Calculated properties

crystal  symmetry  theory  remark  result  measured
trigonal Cs3Bi2I6Cl3  P-3m1, trigonal  rev-vdW-DF2  -  mean atomic volume 42 A^3/atom  -
Sn2P2Se6  P21/c  PBEsol  -  mean atomic volume 25 A^3/atom  volume = 25.23 Å³/atom (diffraction)
hexagonal lead chloride phosphate  P63/m, hexagonal  HSE06+D3  of the electrons alone, at long wavelengths  index of refraction (n) 1.99; birefringence Δn 0.000852  refractive index = 2.058 (pyromorphite, at 589 nm), size of the birefringence = 0.011 (pyromorphite, at 589 nm)
L12 TiRh3  -  MS2  -  mean atomic volume 14 A^3/atom  volume = 13.96 Å³/atom (diffraction)